Computed values

r2SCAN0 gives TlBH4 (thallium(I) borohydride) (P4_2/nmc) a volume of 13.1 Å³/atom. r2SCANh predicts that pseudowollastonite-type SrGeO3 (C2/c) has a volume of 15.9 Å³/atom. When SrGeO3 (C2/c) is measured, the volume is 15.91 Å³/atom (293 K, diffraction).